Simulation summary

HSE06 predicts that ScHfMo<sub>4</sub> (space group F-43m, no. 216) (at a pressure of 10 GPa) has a mean atomic volume of 17 Å³/atom.
r2SCAN predicts that ordered AlP<sub>0.8</sub>As<sub>0.2</sub> (space group I-4, no. 82) has a mean atomic volume of 21 Å³/atom.
WC gives MgHfN<sub>2</sub> (space group R-3m, no. 166) a mean atomic volume of 11 Å³/atom.
LDA predicts that K<sub>2</sub>AlH<sub>5</sub> (space group P4/mmm, no. 123) has a mean atomic volume of 14 Å³/atom.
HSE06 gives Zn<sub>3</sub>GaAlO<sub>6</sub> (space group R3m, no. 160) a mean atomic volume of 11 Å³/atom.
vdW-DF3-opt1 gives Ta3Tl (space group P4/mmm) (at 3 GPa) a mean atomic volume of 18 Å³/atom.
MACE-MPA-0 (machine-learned potential) predicts that tetragonal scheelite LuNbO<sub>4</sub> has a mean atomic volume of 12 Å³/atom.
r2SCAN predicts that Ba4Mg2PdAuSn4 (space group Imm2) has a mean atomic volume of 33 Å³/atom.
PBEsol predicts that Sc8Si5C (space group I-4) has a mean atomic volume of 18 Å³/atom.
In the lab, Nb (Im-3m) shows a volume of 17.98 Å³/atom (diffraction). optB88-vdW predicts that Nb (space group Fddd, no. 70) has a mean atomic volume of 18 Å³/atom.
PBEsol predicts that Mg<sub>2</sub>ZnS<sub>3</sub> (space group Cc, no. 9) has a mean atomic volume of 21 Å³/atom.
When CuCrSe2 (R3m) at ambient pressure is measured, the volume is 18.89 Å³/atom (diffraction). r²SCAN+rVV10 gives CuCrSe<sub>2</sub> (space group R3m, no. 160) (at a pressure of 15 GPa) a mean atomic volume of 17 Å³/atom.